First-principles data

Mg$_{2}$InCr$_{3}$S$_{8}$ (space group R$\bar{3}$m) | Boltzmann equation in the hybrid HSE06 (remark: without scattering by spins) | ratio of the best direction's lattice thermal conductivity to the worst's at 300 K by the Boltzmann equation in HSE06: 1.05 | lattice thermal conductivity in its worst direction at 300 K by the Boltzmann equation in HSE06: 11.71 W/(m K) | mean lattice thermal conductivity in HSE06 at 300 K: 11.9 W/(m K)
Li$_{3}$Ni$_{5}$O$_{10}$ (space group P1) | Boltzmann equation in the hybrid HSE06 (remark: without scattering by spins, k-mesh untested) | ratio of the best direction's lattice thermal conductivity to the worst's at 300 K by the Boltzmann equation in HSE06: 5.47 | lattice thermal conductivity in its worst direction at 300 K by the Boltzmann equation in HSE06: 2.44 W/(m K) | mean lattice thermal conductivity in HSE06 at 300 K: 9.3 W/(m K)
zircon-type HfSiO$_{4}$ | Boltzmann equation in the hybrid HSE06 | ratio of the best direction's lattice thermal conductivity to the worst's at 300 K by the Boltzmann equation in HSE06: 1.18 | lattice thermal conductivity in its worst direction at 300 K by the Boltzmann equation in HSE06: 18.85 W/(m K) | mean width of the phonons, as a share of their frequency, at 300 K by the Boltzmann equation in HSE06: 1.00 % | mean lattice thermal conductivity in HSE06 at 300 K: 19.97 W/(m K) [measured: thermal conductivity 11 W/(m K) (polycrystal, 295 K)]
AlMoO$_{3}$ (space group P2$_{1}$/m) | Boltzmann equation in the hybrid HSE06 (remark: without scattering by spins) | ratio of the best direction's lattice thermal conductivity to the worst's at 300 K by the Boltzmann equation in HSE06: 2.31 | lattice thermal conductivity in its worst direction at 300 K by the Boltzmann equation in HSE06: 14.00 W/(m K) | mean lattice thermal conductivity in HSE06 at 300 K: 21.4 W/(m K)
Cu$_{2}$GeSe$_{3}$ (space group Cc) | Boltzmann equation in the hybrid HSE06 | ratio of the best direction's lattice thermal conductivity to the worst's at 300 K by the Boltzmann equation in HSE06: 1.30 | lattice thermal conductivity in its worst direction at 300 K by the Boltzmann equation in HSE06: 2.53 W/(m K) | mean width of the phonons, as a share of their frequency, at 300 K by the Boltzmann equation in HSE06: 4.28 % | mean lattice thermal conductivity in HSE06 at 300 K: 2.91 W/(m K) [measured: Cu2GeSe3 (low-temperature modification): thermal conductivity 2.4 W/(m K) (sample with excess chalcogen)]
ordered Mg$_{0.5}$Hg$_{0.5}$Te (space group R3m) | Boltzmann equation in the hybrid HSE06 | ratio of the best direction's lattice thermal conductivity to the worst's at 300 K by the Boltzmann equation in HSE06: 1.39 | lattice thermal conductivity in its worst direction at 300 K by the Boltzmann equation in HSE06: 2.01 W/(m K) | mean width of the phonons, as a share of their frequency, in HSE06 at 300 K: 4.0 % | mean lattice thermal conductivity at 300 K by the Boltzmann equation in HSE06: 2.53 W/(m K)
La$_{3}$MoO$_{6}$ (space group R$\bar{3}$) | Boltzmann equation in the hybrid HSE06 (remark: without scattering by spins) | ratio of the best direction's lattice thermal conductivity to the worst's at 300 K by the Boltzmann equation in HSE06: 1.48 | lattice thermal conductivity in HSE06 at 300 K in the worst direction: 4.94 W/(m K) | mean lattice thermal conductivity at 300 K by the Boltzmann equation in HSE06: 6.52 W/(m K)
CaFeOSe (space group Pnma) | Boltzmann equation in the hybrid HSE06 (remark: without scattering by spins) | ratio of the best direction's lattice thermal conductivity to the worst's at 300 K by the Boltzmann equation in HSE06: 1.38 | lattice thermal conductivity in its worst direction at 300 K by the Boltzmann equation in HSE06: 4.42 W/(m K) | mean lattice thermal conductivity in HSE06 at 300 K: 5.52 W/(m K)
Ca$_{6}$SeS$_{5}$ (space group C2/m) | Boltzmann equation in the hybrid HSE06 | ratio of the best direction's lattice thermal conductivity to the worst's at 300 K by the Boltzmann equation in HSE06: 1.09 | lattice thermal conductivity in its worst direction at 300 K by the Boltzmann equation in HSE06: 9.18 W/(m K) | mean width of the phonons, as a share of their frequency, at 300 K by the Boltzmann equation in HSE06: 0.78 % | mean lattice thermal conductivity in HSE06 at 300 K: 9.48 W/(m K)
MgVO$_{3}$ (space group Cmcm) | Boltzmann equation in the hybrid HSE06 (remark: without scattering by spins) | ratio of the best direction's lattice thermal conductivity to the worst's at 300 K by the Boltzmann equation in HSE06: 1.31 | lattice thermal conductivity in HSE06 at 300 K in the worst direction: 12.8 W/(m K) | mean lattice thermal conductivity at 300 K by the Boltzmann equation in HSE06: 15.21 W/(m K)
CaFeV(P$_{2}$O$_{7}$)$_{2}$ (space group P1) | Boltzmann equation in the hybrid HSE06 (remark: without scattering by spins, k-mesh untested) | ratio of the best direction's lattice thermal conductivity to the worst's at 300 K by the Boltzmann equation in HSE06: 1.67 | lattice thermal conductivity in its worst direction at 300 K by the Boltzmann equation in HSE06: 2.45 W/(m K) | mean lattice thermal conductivity in HSE06 at 300 K: 3.37 W/(m K)
double perovskite Ba₂MnWO₆ (space group #225) | Boltzmann equation in the hybrid HSE06 (remark: without scattering by spins) | ratio of the best direction's lattice thermal conductivity to the worst's at 300 K by the Boltzmann equation in HSE06: 1.00 | lattice thermal conductivity in its worst direction at 300 K by the Boltzmann equation in HSE06: 3.77 W/(m K) | mean lattice thermal conductivity in HSE06 at 300 K: 3.77 W/(m K)
Cu3ScO6 (space group Cmmm) | Boltzmann equation in the hybrid HSE06 (remark: without scattering by spins, k-mesh untested) | ratio of the best direction's lattice thermal conductivity to the worst's at 300 K by the Boltzmann equation in HSE06: 1.14 | lattice thermal conductivity in its worst direction at 300 K by the Boltzmann equation in HSE06: 9.89 W/(m K) | mean lattice thermal conductivity in HSE06 at 300 K: 10.69 W/(m K)
ScV$_{2}$O$_{6}$ (space group Cm) | Boltzmann equation in the hybrid HSE06 (remark: without scattering by spins) | ratio of the best direction's lattice thermal conductivity to the worst's at 300 K by the Boltzmann equation in HSE06: 2.00 | lattice thermal conductivity in its worst direction at 300 K by the Boltzmann equation in HSE06: 1.74 W/(m K) | mean lattice thermal conductivity in HSE06 at 300 K: 2.76 W/(m K)
Cu2HgGeTe3S (space group Cm) | Boltzmann equation in the hybrid HSE06 (remark: k-mesh untested) | ratio of the best direction's lattice thermal conductivity to the worst's at 300 K by the Boltzmann equation in HSE06: 1.16 | lattice thermal conductivity in its worst direction at 300 K by the Boltzmann equation in HSE06: 1.32 W/(m K) | mean lattice thermal conductivity at 300 K by the Boltzmann equation in HSE06: 1.42 W/(m K)
Mg$_{2}$Ga$_{2}$Te$_{5}$ (space group P$\bar{3}$m1) | Boltzmann equation in the hybrid HSE06+D3 (remark: relaxed again to a volume 10% smaller than its try's) | ratio of the best direction's lattice thermal conductivity to the worst's at 300 K by the Boltzmann equation in HSE06: 3.84 | share of the lattice thermal conductivity that is tunnelling between modes at 300 K by the Boltzmann equation in HSE06: 3.15 % | mean width of the phonons, as a share of their frequency, at 300 K by the Boltzmann equation in HSE06: 2.14 % | lattice thermal conductivity in its worst direction at 300 K by the Boltzmann equation in HSE06: 1.10 W/(m K) | mean lattice thermal conductivity at 300 K by the Boltzmann equation in HSE06: 3.18 W/(m K) | mean lattice thermal conductivity in HSE06 at 300 K in grains of 50 nm: 2 W/(m K)
V$_{8}$O (space group P4$_{2}$/mnm) | Boltzmann equation in the hybrid HSE06 (remark: without scattering by electrons; metallic, and in good metals electrons carry most of the heat; the lattice part leaves out scattering by electrons, so may be too high) | ratio of the best direction's lattice thermal conductivity to the worst's at 300 K by the Boltzmann equation in HSE06: 2.13 | lattice thermal conductivity in its worst direction at 300 K by the Boltzmann equation in HSE06: 19.54 W/(m K) | mean lattice thermal conductivity in HSE06 at 300 K: 26.9 W/(m K)
hausmannite (Mn$_{3}$O$_{4}$) | Boltzmann equation in the hybrid HSE06 (remark: without scattering by spins) | ratio of the best direction's lattice thermal conductivity to the worst's at 300 K by the Boltzmann equation in HSE06: 1.94 | lattice thermal conductivity in its worst direction at 300 K by the Boltzmann equation in HSE06: 7.95 W/(m K) | mean lattice thermal conductivity at 300 K by the Boltzmann equation in HSE06: 12.95 W/(m K) | mean lattice thermal conductivity in HSE06 at 300 K in grains of 50 nm: 6.7 W/(m K) [measured: thermal conductivity 7.23 W/(m K) (ceramic, 310.9 K, bulk density 4.21 g/cm3, not fully dense)]
CuCrTeO$_{6}$ (space group P4$_{2}$nm) | Boltzmann equation in the hybrid HSE06 (remark: without scattering by spins) | ratio of the best direction's lattice thermal conductivity to the worst's at 300 K by the Boltzmann equation in HSE06: 1.26 | lattice thermal conductivity in its worst direction at 300 K by the Boltzmann equation in HSE06: 26.82 W/(m K) | mean lattice thermal conductivity in HSE06 at 300 K: 29.16 W/(m K)
ScInTe$_{3}$ (space group Cmc2$_{1}$) | Boltzmann equation in the hybrid HSE06+D3 (remark: relaxed again to a b axis 6% shorter than its try's) | ratio of the best direction's lattice thermal conductivity to the worst's at 300 K by the Boltzmann equation in HSE06: 4.49 | share of the lattice thermal conductivity that is tunnelling between modes at 300 K by the Boltzmann equation in HSE06: 2.54 % | mean width of the phonons, as a share of their frequency, at 300 K by the Boltzmann equation in HSE06: 1.55 % | lattice thermal conductivity in HSE06 at 300 K in the worst direction: 0.89 W/(m K) | mean lattice thermal conductivity at 300 K by the Boltzmann equation in HSE06: 2.50 W/(m K)
Gd$_{3}$YO$_{6}$ (space group R$\bar{3}$) | Boltzmann equation in the hybrid HSE06 (remark: without scattering by spins) | ratio of the best direction's lattice thermal conductivity to the worst's at 300 K by the Boltzmann equation in HSE06: 1.09 | lattice thermal conductivity in its worst direction at 300 K by the Boltzmann equation in HSE06: 9.02 W/(m K) | mean lattice thermal conductivity in HSE06 at 300 K: 9.58 W/(m K)
sarcopside-type Ni$_{3}$(PO$_{4}$)$_{2}$ (space group P2$_{1}$/c) | Boltzmann equation in the hybrid HSE06 (remark: without scattering by spins) | ratio of the best direction's lattice thermal conductivity to the worst's at 300 K by the Boltzmann equation in HSE06: 1.70 | lattice thermal conductivity in its worst direction at 300 K by the Boltzmann equation in HSE06: 5.05 W/(m K) | mean lattice thermal conductivity in HSE06 at 300 K: 7.06 W/(m K)
perovskite GdGaO$_{3}$ | Boltzmann equation in the hybrid HSE06 (remark: without scattering by spins) | ratio of the best direction's lattice thermal conductivity to the worst's at 300 K by the Boltzmann equation in HSE06: 1.19 | lattice thermal conductivity in its worst direction at 300 K by the Boltzmann equation in HSE06: 5.78 W/(m K) | mean lattice thermal conductivity in HSE06 at 300 K: 6.46 W/(m K)
ordered Mg$_{0.2}$Hg$_{0.8}$Te (space group I$\bar{4}$m2) | Boltzmann equation in the hybrid HSE06 (remark: k-mesh untested) | ratio of the best direction's lattice thermal conductivity to the worst's at 300 K by the Boltzmann equation in HSE06: 1.31 | lattice thermal conductivity in its worst direction at 300 K by the Boltzmann equation in HSE06: 0.87 W/(m K) | mean lattice thermal conductivity in HSE06 at 300 K: 1.05 W/(m K)